Calculated properties

Within r²SCAN, the Zr-Au-Cu compound ZrAuCu$_{4}$ (F$\bar{4}$3m, no. 216) is found to have a min. optical phonon freq. at Γ (imag. as negative) of 106.6 cm-1. Within r²SCAN, Hf3CB2 (I4/mmm) is found to have an electronic density of states near the Fermi level (within about 0.2 eV) of 0.395 states/eV per atom, an unscreened plasma energy averaged over polarisation directions of 6.246 eV, a ħω_p,ab of 6.358 eV, a Drude plasma frequency for light polarized along c of 6.015 eV, a (ρλ)_avg over directions of 9.132 10⁻¹⁶ Ω m² and a (ρλ)_ab of 8.851 10⁻¹⁶ Ω m². CsRbCdCa$_{2}$O$_{4}$ (Cm, no. 8) was studied in LDA, where its cell volume per atom equals 18.8 Å³/atom. the Y-Zn-In compound Y$_{2}$ZnIn$_{3}$ (Cm, no. 8) was studied in PBEsol (remark: without LO-TO splitting), where its highest Γ-point phonon frequency equals 190 cm-1. ordered Hf$_{0.5}$Ti$_{1.5}$Zn (P4mm, no. 99) was studied in PBEsol (remark: without LO-TO splitting), where its highest Γ-point phonon frequency equals 283 cm-1. Within SG4, chalcopyrite CdSnSb$_{2}$ is found to have a min. optical phonon freq. at Γ (imag. as negative) of 27.07 cm-1. Within AM05, the Ni-Rh-Al compound NiRhAl$_{2}$ (P4/mmm, no. 123) is found to have a cell volume per atom of 12.6 Å³/atom. Within r²SCAN, barium rhodium tin germanide (BaRhSnGe$_{2}$) (I4mm, no. 107) is found to have an electrical resistivity at 300 K of 24.6 micro-ohm cm. Within r²SCAN, the Nb-Co compound NbCo (P4/mmm, no. 123) is found to have a cell volume per atom of 13.8 Å³/atom. Within CAM-B3LYP, chalcopyrite-type CuPN$_{2}$ (-2.4% biaxial strain in (110), no Poisson relaxation) is found to have a calculated energy gap of 6.49 eV. Within HSE06, the Ru-Pt compound Ru$_{2}$Pt (P6$_{3}$/mmc, no. 194) is found to have a calculated energy gap of 0.00 eV. Within r²SCAN, Sr2K2AsPO8 (Amm2) is found to have a ΔH$_{f}$ of -2.56 eV/atom. CuAgBi (P63mc) was studied in HSE06, where its min. optical phonon freq. at Γ (imag. as negative) equals 37.10 cm-1. Lu$_{2}$Nb$_{2}$S$_{3}$O$_{5}$ (P1, no. 1) was studied in r²SCAN, where its one-third of the trace of the high-frequency dielectric tensor equals 6.782 and its long-wavelength refractive index n$_{∞}$ averaged over polarisation directions equals 2.604. the Y-Pd-Ag compound YPdAg$_{4}$ (F$\bar{4}$3m, no. 216) (constrained to the CaPdAg$_{4}$ lattice) was studied in r²SCAN, where its electron-phonon coupling parameter equals 0.811 and its electron MFP at room temperature equals 4.310 nm. Within WC, the Zr-Pd-Cu compound ZrPdCu (I4mm, no. 107) is found to have an electronic density of states near the Fermi level (within about 0.2 eV) of 0.506 states/eV per atom and a ⟨v$_{F}$⟩ of 4.184 10⁵ m/s. L21 NbFe$_{2}$Al (ε$_{biax}$ = +2% in the (110) plane) was studied in vdW-DF, where its cell volume per atom equals 13.8 Å³/atom. ordered CdSe$_{0.5}$Te$_{0.5}$ (Pmmn, no. 59) was studied in PBEsol, where its electronic density of states near the Fermi level (within about 0.2 eV) equals 0.100 states/eV per atom. Na$_{3}$BrI$_{2}$ (I4/mmm, no. 139) was studied in GW (G₀W₀@r²SCAN), where its calculated energy gap equals 6.13 eV. H$_{5}$NI$_{2}$ (Imm2, no. 44) was studied in DD-PBE0, where its calculated lowest direct band-gap energy E$_{dir}$ equals 5.891 eV. titanium zirconium germanide (TiZrGe) (Ima2, no. 46) (constrained to the TiNbGe lattice) was studied in r²SCAN, where its calculated energy gap equals 0.00 eV. Hf2TiSe6 (R-3) (+3% biaxial strain in the (0001) plane, other dimensions held) was studied in r²SCAN+D3(BJ), where its average nearest-neighbour interatomic distance equals 2.621 Å, its shortest Ti nearest-neighbour distance equals 2.604 Å and its longest center-to-vertex distance in the Ti coordination polyhedron equals 2.604 Å. Within PET-OMat-S+D3(BJ) (machine-learned potential), tetradymite-type Bi$_{2}$Te$_{2}$Se (R$\bar{3}$m, no. 166) (ε_[1$\bar{1}$00] = -1.5%, uniaxial) (remark: without LO-TO splitting) is found to have a highest Γ-point phonon frequency of 153 cm-1. As measured, Bi2Te2Se (R-3m) has a highest zone-centre phonon of 155 cm⁻¹ (at 10 K, by Raman scattering, on a single crystal). Within r²SCAN+D3(BJ), the Sr-Hg-Ga compound SrHg$_{3}$Ga (I4mm, no. 107) is found to have an electronic density of states near the Fermi level (within about 0.2 eV) of 0.401 states/eV per atom.